First-principles data

With DFT-LDA, we obtain for ordered CdSe0.2Te0.8 (I4/mmm) (+2% uniaxial strain along [110], other dimensions held) a calculated band gap of 0.00 eV. Experimentally, unstrained CdSe0.2Te0.8 (alloy, F-43m) has a band gap of 1.43 eV (photoluminescence).

With PBE+D3(BJ), we obtain for ReMoS2Se2 (P-6m2) a formation energy of -0.55 eV per atom.

With GGA-PBEsol, we obtain for Ni6PtFe (Pmm2) (+1.5% biaxial strain in the (001) plane, other dimensions held) a net magnetic moment of 0.87 μB per atom.

With MACE-MPA-0 (machine-learned potential), we obtain for Ti2SiGe (Pmmm) a formation energy of -0.49 eV per atom.

With PBEsol+U, we obtain for Ti2SnPb3O9 (P4mm) a hole mass (harmonic mean over directions) of 0.703 m_e.

Calculations on Mo2SSe2Te (P3m1) (+0.8% biaxial strain in the (0001) plane) with PBE+D3(BJ) yield an energy relative to the unstrained cell of 1.587 meV/atom and a mean in-plane stress, positive in tension of 1.691 GPa.

With GGA-PBE, we obtain for MgZnO2 (R-3m) (+2% uniaxial strain along [1-100]) (remark: without LO-TO splitting) a highest zone-center phonon frequency of 514 cm⁻¹.

Calculations on TiNbCoAl5 (P4/mmm) with SevenNet-l3i5 (machine-learned potential) yield a volume of 15.3 Å³ per atom.

With PET-OMat-S (machine-learned potential), we obtain for Mg3HgS3Se (P3m1) a shear modulus (Hill average) of 17.54 GPa, a Young's modulus (Hill average) of 47.18 GPa, an elastic constant C11 of 76.03 GPa, an elastic constant C12 of 42.63 GPa, an elastic constant C13 of 35.51 GPa and an elastic constant C33 of 77.94 GPa.

Calculations on Au2Gd (P6/mmm) (at 3 GPa) with MACE-MPA-0 (machine-learned potential) yield a bulk modulus of 94 GPa.

With GFN1-xTB (tight binding), we obtain for GeTi3O8 (P312) (-4.5% uniaxial strain along [0001]) (remark: without LO-TO splitting) a highest zone-center phonon frequency of 949 cm⁻¹.

Calculations on trigonal GST-147 with rev-vdW-DF2 yield a formation energy of -0.12 eV per atom. Experimentally, GeSb4Te7 (P-3m1) has a formation enthalpy of -135.32 kJ/mol (layered tetradymite-like, 298 K, silver-saturated, extrapolated from 455-505 K, EMF of galvanic cells).

Calculations on Ru2ThGe2 (I4/mmm) (-0.8% uniaxial strain along [110]) with r²SCAN (remark: without LO-TO splitting) yield a highest zone-center phonon frequency of 288 cm⁻¹.

With DFT-LDA, we obtain for MgTe (Fm-3m) (started as P3221) a formation energy of -0.86 eV per atom. In the lab, MgTe (phase not stated) shows a formation enthalpy of -50 kcal/mol, or -1.08 eV/atom (298 K).

Calculations on rock-salt YSe (Fm-3m) (at 4 GPa) with r²SCAN yield a density of states within about 0.2 eV of the Fermi level of 0.468 states/eV per atom and a mean Fermi velocity of 8.973 10⁵ m/s.

Calculations on thortveitite-type Mg2As2O7 (C2/m) (+1% biaxial strain in the (001) plane) with GGA-PBE yield a longest distance from Mg to its first shell of neighbours of 2.248 Å and a strain normal to the (001) plane of -0.865 %.

Calculations on a sheet of Bi2GaSbTe6 (on the lattice of Bi2InSbTe6) with GGA-PBEsol yield an electron affinity of 4.58 eV.

With AM05, we obtain for a 2D sheet of WSSe (+3% biaxial strain in its plane) (remark: doubtful) an ionization potential of 4.96 eV.

Calculations on Ti2ZrBa3O9 (Pmm2) (-2% uniaxial strain along [001]) with r²SCAN yield a mean electron effective mass of 0.87 electron masses.

With r²SCAN, we obtain for Pb4HgPd (I422) a volume of 26.4 Å³ per atom.

Calculations on InAlNSb (P3m1) (+1.5% shear strain between [11-20] and [1-100]) with PBEsol+D3 yield a density of states within about 0.2 eV of the Fermi level of 0.238 states/eV per atom.

With LAK, we obtain for HfTiCN (Pm) (-0.8% uniaxial strain along [001]) a calculated band gap of 0.00 eV.

With MACE-MPA-0 (machine-learned potential), we obtain for ordered Sc0.5Ga0.5N (P3m1) (+1.5% biaxial strain in the (11-20) plane) an energy relative to the unstrained cell of 3.434 meV/atom and a mean in-plane stress, positive in tension of 2.831 GPa.

With MACE-MPA-0 (machine-learned potential), we obtain for tungsten(VI) oxide (Pm-3m) (-1% uniaxial strain along [001]) a lowest optical phonon at the zone centre (negative if imaginary) of -117.3 cm⁻¹.

Calculations on V4S3Se2Te3 (P3m1) with PBE+D3(BJ) yield a net magnetic moment of 0.27 μB per atom.

Calculations on ReCrO6 (P4/mmm) (at 5 GPa) with GGA-PBE yield a lattice constant a of 3.681 Å, a lattice constant c of 7.343 Å, a density of 5.578 g/cm³, a mean distance to the nearest neighbour of 1.836 Å and a change in volume of -2.245 %.

With rev-vdW-DF2, we obtain for a 2D sheet of Sc2SnSe4 (remark: doubtful) an ionization potential of 6.14 eV.

With PBE+D3, we obtain for Cd5MgS2Se4 (P3m1) a calculated band gap of 1.02 eV.

Calculations on InGaAsBi (R3m) (on the lattice of InGaAsSb) with PET-OMAD-S (machine-learned potential) yield a shear modulus (Hill average) of 19.87 GPa, a Young's modulus (Hill average) of 53.47 GPa, an elastic constant C11 of 91.26 GPa, an elastic constant C12 of 45.60 GPa, an elastic constant C13 of 37.04 GPa and an elastic constant C33 of 98.01 GPa.

With GGA-PBE, we obtain for Ba3HfSn2O9 (P4/mmm) (at 3 GPa) a hole mass (harmonic mean over directions) of 1.579 m_e.

With PET-OMat-S (machine-learned potential), we obtain for RbCs3BrICl2 (P4/mmm) (remark: without LO-TO splitting) a highest zone-center phonon frequency of 92 cm⁻¹.

Calculations on Sn2Ba3Te7 (I4/mmm) with PET-MAD-S 1.6 (machine-learned potential) yield a formation energy of -1.03 eV per atom.